{"compound": "BaFBr", "space_group": "#62", "method": "PET-OMAD-S (machine-learned potential)", "mean atomic volume [Å^3/atom]": 30.7, "expt.": "BaFBr (P4/nmm): volume = 25.20 Å³/atom (diffraction)"}
{"compound": "Cu3ZnAl2", "space_group": "#123", "method": "MACE-MPA-0 (machine-learned potential)", "mean atomic volume [Å^3/atom]": 13.1}
{"compound": "ScLiS2", "space_group": "#160", "method": "GGA-PBEsol", "mean atomic volume [Å^3/atom]": 19.3}
{"compound": "ordered Mg0.25Cd0.75S0.5Te0.5", "space_group": "#156", "method": "GGA-PBEsol", "mean atomic volume [Å^3/atom]": 28.8}